Within OFR2, Ru2Pt in P63/mmc is found to have a volume per atom of 14 Å^3/atom.
Within DFT-PBEsol, monoclinic Sn2CdPbSe4 in No. 12 (ε_biax = +1.5% in the (010) plane) is found to have a lowest zone-centre optic mode frequency (negative when imaginary) of 27.29 cm⁻¹.
Within DFT-PBEsol, fct PtCo (under uniaxial strain of -1.2% in the [110] direction) is found to have a magnetic moment per atom of 1.1 Bohr magnetons per atom. As measured, unstrained PtCo (P4/mmm) has a net moment of 1.2 μB/atom.
Within TASK, monoclinic In3V2 in No. 12 is found to have a N(E) within ~0.2 eV of E_F of 0.484 states/eV per atom.
NaIBr2 in P63/mmc was studied in HISS, where its calculated direct gap E_g,dir equals 2.852 eV, its harmonic mean of the directional hole effective masses equals 1.464 m₀, its shear modulus (VRH average) equals 2.44 GPa, its VRH-averaged elastic modulus E equals 6.87 GPa, its stiffness matrix element C11 equals 12.57 GPa and its stiffness matrix element C12 equals 6.27 GPa.
Within revTPSS, monoclinic SnGeSe2 in No. 8 (remark: doubtful: it includes the strain energy of another functional's geometry) is found to have a formation energy per atom of -0.3 eV per atom.
Within DFT-r2SCAN, HfPb2GeO8 in Cmmm is found to have a lowest zone-centre optic mode frequency (negative when imaginary) of 70.91 cm⁻¹, a lattice thermal conductivity (κ_xx + κ_yy + κ_zz)/3 at 300 K of 10.83 W m-1 K-1 and a directionally averaged lattice thermal conductivity at 300 K without isotope scattering of 10.88 W m-1 K-1.
Within HISS, tetragonal AlMoNbTi3 in No. 139 is found to have a lowest zone-centre optic mode frequency (negative when imaginary) of -200.5 cm⁻¹.
niobium gallium carbide MAX phase was studied in PBEsol+DMFT, where its long-time d-shell moment in the paramagnet (maximum over sites) equals 0.090 μB, its largest instantaneous d-shell moment m_inst equals 1.694 μB and its quasiparticle mass enhancement equals 1.083.
gallium antimonide was studied in vdW-DF2 (remark: without LO-TO splitting), where its highest-frequency Γ mode without LO–TO splitting equals 184 cm⁻¹. When GaSb (F-43m) is measured, the highest zone-centre phonon is 226 cm⁻¹ (by Raman scattering, on a bulk sample).
2H-gallium phosphide (ε_biax = +1.5% in the (11-20) plane) was studied in MS-B86bl, where its calculated electronic band gap equals 1.6 eV. In experiments on GaP (P63mc), the band gap is 2.19 eV (nanostructure, film, 10 K, photoluminescence excitation).
Within PET-OMat-S+D3(BJ) (machine-learned potential), rhombohedral Al6InSb7 in No. 160 is found to have a volume per atom of 30 Å^3/atom.
tetragonal AuCuCa2N in No. 123 was studied in r²SCAN+rVV10, where its N(E) within ~0.2 eV of E_F equals 0.422 states/eV per atom.
orthorhombic scandium monogermanide in No. 63 was studied in GAM, where its volume per atom equals 19 Å^3/atom.
C2INO in P-1 was studied in HSE06+D3, where its volume per atom equals 23 Å^3/atom.
Within DFT-HSE06, trigonal Nb3K2CsO9 in No. 156 (remark: doubtful: it includes the strain energy of another functional's geometry) is found to have a KNbO3–CsNbO3 mixing energy (R3m endmembers as reference) of 20.13 meV/atom.
CsAg3Br4 in Pm-3m was studied in DFT-r2SCAN, where its volume per atom equals 31 Å^3/atom.
Within DFT-HSE06, trigonal Cu2Mg2Ca3P4 in No. 164 is found to have a bulk modulus of 68 GPa.
Within r²SCANh, ZrTiHf2O8 in C222 is found to have a calculated electronic band gap of 4.3 eV.
KBaBi in F-43m (on the lattice of KBaSb) was studied in N12-SX, where its calculated direct gap E_g,dir equals 1.859 eV.
hexagonal Cu6WTi2 in No. 191 was studied in mBEEF, where its formation energy per atom equals 0.0 eV per atom.
Within rVV10, monoclinic PtMo2S6 in No. 12 is found to have a shear modulus (VRH average) of 31.92 GPa, a VRH-averaged elastic modulus E of 80.04 GPa and a ν_VRH of 0.254.
monoclinic CuBrCl in No. 11 was studied in HSE06+D3(BJ) (remark: doubtful), where its formation energy per atom equals -0.7 eV per atom.
rhombohedral Lu2N in No. 166 was studied in LDA (VWN), where its N(E) within ~0.2 eV of E_F equals 0.622 states/eV per atom and its average Fermi velocity equals 3.707 10⁵ m/s.
Within DFT (LDA), orthorhombic Ga2MgGeN4 in No. 25 is found to have a harmonic mean of the directional hole effective masses of 1.230 m₀, a shear modulus (VRH average) of 94.06 GPa, a VRH-averaged elastic modulus E of 239.5 GPa, a ν_VRH of 0.273 and a polycrystalline longitudinal elastic wave velocity v_l of 7.495 km/s.
rhombohedral MoPbF6 in No. 148 was studied in DFT-PBEsol, where its N(E) within ~0.2 eV of E_F equals 0.961 states/eV per atom, its spin polarization near E_F equals 100 % and its largest on-site spin moment equals 1.233 μB.
tetragonal GaK2F5 in No. 123 was studied in DFT-PBEsol, where its lowest zone-centre optic mode frequency (negative when imaginary) equals 52.92 cm⁻¹, its one-third of the trace of the high-frequency dielectric tensor equals 1.956, its orientationally averaged refractive index in the long-wavelength limit equals 1.399 and its double refraction (n_e − n_o) equals 0.033.
orthorhombic PN2F5 in No. 71 was studied in r²SCAN+D3(BJ), where its crystal density equals 2.176 g/cm^3, its mean distance to the closest neighbouring atom equals 1.473 Å, its lattice parameter a equals 3.580 Å, its lattice constant b equals 7.917 Å, its lattice parameter c equals 8.292 Å and its mean distance d_avg of the 6 nearest atoms from the P site equals 1.638 Å.
Within DFT-r2SCAN, monoclinic PtTa5 in No. 12 (ε_biax = -0.75% in the (100) plane) (remark: without LO-TO splitting) is found to have a highest-frequency Γ mode without LO–TO splitting of 190 cm⁻¹.
Within MS-B86bl, tetragonal PbMgCs2Se4 in No. 121 is found to have a harmonic mean of the directional hole effective masses of 0.858 m₀.
CaGa2O4 in Cmcm was studied in DFT-PBEsol, where its bulk modulus equals 176 GPa.
Within optB88-vdW, orthorhombic WVTiSi6 in No. 42 is found to have a calculated electronic band gap of 0.0 eV.